At the DFT-r2SCAN level, TiBrCl3 (space group P1, No. 1) (remark: doubtful) shows a hole conductivity effective mass (directional harmonic mean) of 1.895 m₀.
At the DFT-r2SCAN level, AgCuAl(010) surface (space group Imm2, No. 44) (6.3 Å thick layer) shows a density of states within about 0.2 eV of the Fermi energy of 0.279 states/eV per atom.
At the optB88-vdW level, SeS5 (space group C2) shows an E_f of -0.11 eV atom⁻¹.
At the PBE+D3(BJ) level, V_Al^{0} (site 1 of 2) in CuAgAl2Se4 (space group I-4, No. 82) (32-atom supercell, elemental reference states) (remark: doubtful: it includes the strain energy of another functional's geometry) shows an energy of formation of 3.34 eV.
According to r²SCAN+rVV10, the (10-10) surface of Cu2InAlO4 (space group P-3m1) (8.0 Å film) has an E_vac − E_VBM of 4.88 eV.
According to DFT-PBEsol, GaAl2P2As (space group P3m1, No. 156) has a cell parameter a of 3.913 Å and a c-axis lattice parameter of 9.579 Å.
At the HSE06@PBE level, ordered Cd0.8Zn0.2Te(100) surface (space group Imm2, No. 44) (4.6 Å thick layer) shows a calculated minimum direct band gap of 2.685 eV. Experiment gives bulk Cd0.8Zn0.2Te (alloy, F-43m) a band gap of 1.57 eV (300 K, optical transmission cut-on).
At the DFT-r2SCAN level, the (111) surface of Pd3In (space group Pm-3m) (6.8 Å film) (remark: doubtful: it includes the strain energy of another functional's geometry) shows a γ_surf of 1.18 J m-2.
According to DFT-PBEsol, BaAg2SnS4(010) surface (space group I222, No. 23) (10.7 Å thick layer) has an electron affinity of 4.16 eV.
At the MACE-MPA-0 (machine-learned potential) level, Ta_i^{0} in Ta2W2CN (space group P2/m, No. 10) (24-atom supercell, elemental reference states) shows an energy of formation of 7.04 eV.
At the DFT-PBEsol level, a (010)-oriented film of TiMo (film thickness ~9 Å, {110}-oriented with respect to the parent cubic axes, Nb in place of the outermost Ti) shows an average nearest-neighbor distance of 2.645 Å, a thickness between the outermost atoms of 7.073 Å and a dNN between a substituted site and the rest of the film of 2.650 Å.
At the PET-OMAD-S (machine-learned potential) level, Zn substituting for Al in NiAl (space group R-3m) (1 in 16) shows a substitution energy of 0.47 eV.
According to WC, BaSrTiVO6 (space group Pmmm, No. 47) (remark: doubtful: the smearing may have much effect on the result) has a maximum local spin moment of 0.751 μB.
At the DFT-PBE level, V_Al^{0} (site 1 of 2) in ordered Ga0.2Al0.8As (space group Imm2, No. 44) (30-atom supercell, elemental reference states) shows an energy of formation of 3.89 eV.
According to DFT-PBEsol, CeAgCuGe2 (space group I-4m2, No. 119) (remark: doubtful: it includes the strain energy of another functional's geometry) has an E_f of -0.42 eV atom⁻¹.
At the EAM (force field) level, 4H-copper(0001) surface (6.2 Å thick layer) shows a γ_surf of 1.17 J m-2. Experimentally, Cu (Fm-3m) has a mean surface energy of 1.65 J/m² (solid-vapour).
At the PBE+D3(BJ) level, PtPBr (space group P3m1) shows an arithmetic mean of the Voigt and Reuss shear moduli of 16.30 GPa, a VRH Young's modulus of 42.48 GPa, an elastic tensor component C11 of 117.4 GPa, an elastic tensor component C12 of 42.04 GPa, an elastic tensor component C13 of 22.75 GPa and an elastic tensor component C33 of 23.56 GPa.
According to AM05, a (110)-oriented film of cesium iodide (~11 Å thick, outermost Cs replaced by K) has an E_vac − E_VBM of 5.04 eV.
According to DFT-PBE, TaInS2 (space group P-6m2, No. 187) has a cell parameter a of 3.326 Å, a c-axis lattice parameter of 8.948 Å, a density of 6.972 g/cm³, an average nearest-neighbor distance of 2.585 Å and a min. internuclear distance of 2.478 Å.
According to DFT (LDA), V_Ge^{0} (site 5 of 5) in ordered Ge0.625Si0.375 (space group P3m1, No. 156) (Si-rich environment, 32 atoms per supercell) has an energy of formation of 3.20 eV.
At the DFT-PBEsol level, ordered Cd0.25Zn0.75S0.5Te0.5 (space group Cmm2, No. 35) (biaxially strained by -2% in the (010) plane (tetragonal {100})) shows a cell parameter a of 8.053 Å, a b-axis lattice constant of 8.448 Å and a c-axis lattice parameter of 5.683 Å.
According to DFT-HSE06, H_i^{0} in Pb3Ti2SnO9 (space group P4mm, No. 99) (30-atom simulation cell) (remark: doubtful) has a calculated largest energy gap near the Fermi level of 0.784 eV.
According to SevenNet-0 (machine-learned potential), TaTiO4 (space group Cmmm) has a volume per atom of 11.5 Å^3/atom.
At the r²SCAN+rVV10 level, the (110) surface of ZrTiGe2Si2 (space group F222) (4.3 Å film) (remark: doubtful: it includes the strain energy of another functional's geometry) shows a γ_surf of 1.42 J m-2.